Simulation summary

formula, space group, lab value, functional, remark, result
monoclinic WFeO4, P2/c, "ordered moment 4.75 μB (for Fe, 30 K, neutron powder diffraction)", GGA-PBE, -, maximum local magnetic moment 3.38 μ_B; J_s 0.62 T; absolute DOS spin polarization at E_F 100 %; ferromagnetic stabilization energy relative to the lowest competing magnetic order 16 meV per magnetic atom
rhombohedral MnRbBr4, R-3, -, GGA-PBE, -, maximum local magnetic moment 3.60 μ_B; J_s 0.22 T; ferromagnetic stabilization energy relative to the lowest competing magnetic order 53 meV per magnetic atom
LiAgMnTe2, Fdd2, -, r²SCAN, -, maximum local magnetic moment 4.33 μ_B; J_s 0.00 T; ferromagnetic stabilization energy relative to the lowest competing magnetic order -73 meV per magnetic atom
triclinic Ni3Ba2F12, P-1, -, r2SCAN+U, the magnetic order is undecided, maximum local magnetic moment 1.75 μ_B; J_s 0.20 T; ferromagnetic stabilization energy relative to the lowest competing magnetic order 0.0 meV per magnetic atom
orthorhombic CoCa2O4, Pnma, -, r2SCAN+U, -, maximum local magnetic moment 2.99 μ_B; J_s 0.00 T; ferromagnetic stabilization energy relative to the lowest competing magnetic order -9 meV per magnetic atom
monoclinic AlNi2Li3O6, C2/m, -, r2SCAN+U, -, maximum local magnetic moment 0.98 μ_B; J_s 0.00 T; ferromagnetic stabilization energy relative to the lowest competing magnetic order -6 meV per magnetic atom
rhombohedral Ni4Ca3O8, R-3m, -, r2SCAN+U, -, maximum local magnetic moment 1.70 μ_B; J_s 0.00 T; ferromagnetic stabilization energy relative to the lowest competing magnetic order -1 meV per magnetic atom
tetragonal Sn2Pt2MnTa, P-4m2, -, r²SCAN, -, maximum local magnetic moment 4.21 μ_B; J_s 0.38 T; absolute DOS spin polarization at E_F 99 %; ferromagnetic stabilization energy relative to the lowest competing magnetic order 22 meV per magnetic atom
orthorhombic AlEuBS4, I222, -, r2SCAN+rVV10, -, maximum local magnetic moment 6.87 μ_B; J_s 0.57 T; ferromagnetic stabilization energy relative to the lowest competing magnetic order 1 meV per magnetic atom
cubic Fe4Ac3LaO12, Im-3m, -, r2SCAN+U, -, maximum local magnetic moment 3.89 μ_B; J_s 0.00 T; ferromagnetic stabilization energy relative to the lowest competing magnetic order -316 meV per magnetic atom
tetragonal V2CuO6, P4/mmm, "V2CuO6 (triclinic, P-1): ordered moment 0.7 μB (for Cu, 0 K, powder neutron diffraction with NMR extrapolation)", r²SCAN, the magnetic order is undecided, maximum local magnetic moment 0.67 μ_B; J_s 0.05 T; ferromagnetic stabilization energy relative to the lowest competing magnetic order 0.2 meV per magnetic atom
orthorhombic FeCs2O3, Cmcm, -, r2SCAN+U, the magnetic order is undecided, maximum local magnetic moment 3.14 μ_B; J_s 0.35 T; ferromagnetic stabilization energy relative to the lowest competing magnetic order 0.0 meV per magnetic atom
tetragonal SnBa3N, P4/mmm, -, GGA-PBE, -, maximum local magnetic moment 0.26 μ_B; J_s 0.03 T; absolute DOS spin polarization at E_F 28 %; ferromagnetic stabilization energy relative to the lowest competing magnetic order 0.0 meV per magnetic atom
orthorhombic Fe2BaTe2Se, Amm2, -, r²SCAN, -, maximum local magnetic moment 3.20 μ_B; J_s 0.00 T; ferromagnetic stabilization energy relative to the lowest competing magnetic order -163.4 meV per magnetic atom
NaCrVF6, Pc, -, r²SCAN, -, maximum local magnetic moment 2.48 μ_B; J_s 0.00 T; ferromagnetic stabilization energy relative to the lowest competing magnetic order -7 meV per magnetic atom
monoclinic TiCrTl2Cl6, C2/m, -, r²SCAN, -, maximum local magnetic moment 3.52 μ_B; J_s 0.27 T
orthorhombic FeSr4O5, Cmcm, -, r2SCAN+U, -, maximum local magnetic moment 3.30 μ_B; J_s 0.00 T; ferromagnetic stabilization energy relative to the lowest competing magnetic order -74 meV per magnetic atom
tetragonal AuCuK2F6, I4/mmm, -, r²SCAN, -, maximum local magnetic moment 0.72 μ_B; J_s 0.00 T; absolute DOS spin polarization at E_F 0.0 %; ferromagnetic stabilization energy relative to the lowest competing magnetic order -101 meV per magnetic atom
tetragonal MnNi2F6, P4_2/mnm, -, GGA-PBEsol, -, maximum local magnetic moment 3.98 μ_B; J_s 0.00 T; ferromagnetic stabilization energy relative to the lowest competing magnetic order -118 meV per magnetic atom
LiCrF4, P3, -, r2SCAN+U, the magnetic order is undecided, maximum local magnetic moment 2.39 μ_B; J_s 0.19 T; ferromagnetic stabilization energy relative to the lowest competing magnetic order -10 meV per magnetic atom
orthorhombic MnThC2, Amm2, -, r²SCAN, -, maximum local magnetic moment 2.39 μ_B; J_s 0.00 T; absolute DOS spin polarization at E_F 0.0 %; ferromagnetic stabilization energy relative to the lowest competing magnetic order -35 meV per magnetic atom
Li4VCl6F, F-43m, -, r2SCAN+U, the magnetic order is undecided, maximum local magnetic moment 1.76 μ_B; J_s 0.09 T; ferromagnetic stabilization energy relative to the lowest competing magnetic order 0.0 meV per magnetic atom
tetragonal UGdO4, I4_1/amd, -, GGA-PBE, -, maximum local magnetic moment 6.81 μ_B; J_s 0.89 T; absolute DOS spin polarization at E_F 100 %; ferromagnetic stabilization energy relative to the lowest competing magnetic order -4 meV per magnetic atom
hexagonal BeIr3GdB, P6_3/mmc, -, r²SCAN, -, maximum local magnetic moment 7.10 μ_B; J_s 1.01 T; absolute DOS spin polarization at E_F 19 %; ferromagnetic stabilization energy relative to the lowest competing magnetic order 10 meV per magnetic atom
tetragonal ZrCuF6, I4/m, -, r2SCAN+rVV10, the magnetic order is undecided, maximum local magnetic moment 0.81 μ_B; J_s 0.00 T; ferromagnetic stabilization energy relative to the lowest competing magnetic order -1 meV per magnetic atom
orthorhombic Co2P, Pnma, -, r²SCAN, -, maximum local magnetic moment 1.31 μ_B; J_s 0.00 T; absolute DOS spin polarization at E_F 0.0 %; ferromagnetic stabilization energy relative to the lowest competing magnetic order -39 meV per magnetic atom
monoclinic WMnCuO6, P2_1, -, r²SCAN, -, maximum local magnetic moment 2.42 μ_B; J_s 0.00 T; ferromagnetic stabilization energy relative to the lowest competing magnetic order -29.7 meV per magnetic atom
tetragonal VCrCs2F6, I4/mmm, -, r²SCAN, -, maximum local magnetic moment 3.07 μ_B; J_s 0.00 T; ferromagnetic stabilization energy relative to the lowest competing magnetic order -27 meV per magnetic atom
trigonal Mn3Ca2Sb2O12, P312, -, r²SCAN, -, maximum local magnetic moment 4.01 μ_B; J_s 0.00 T; ferromagnetic stabilization energy relative to the lowest competing magnetic order -50.9 meV per magnetic atom
triclinic Ta2CeO6, P-1, -, GGA-PBE, -, maximum local magnetic moment 0.93 μ_B; J_s 0.09 T; ferromagnetic stabilization energy relative to the lowest competing magnetic order 0.0 meV per magnetic atom
Gd2Ti2O7, Fd-3m, "ordered moment 6.7 μB (for Gd, give or take 0.1, the largest, on the ordered three quarters of sites, at 0.03 K, by neutron diffraction, on a powder)", HSE, -, maximum local magnetic moment 6.83 μ_B; J_s 0.00 T; ferromagnetic stabilization energy relative to the lowest competing magnetic order -2 meV per magnetic atom
tetragonal Gd4Si2Bi, I-42d, -, r²SCAN, -, maximum local magnetic moment 7.12 μ_B; J_s 1.81 T; absolute DOS spin polarization at E_F 99 %; ferromagnetic stabilization energy relative to the lowest competing magnetic order 34 meV per magnetic atom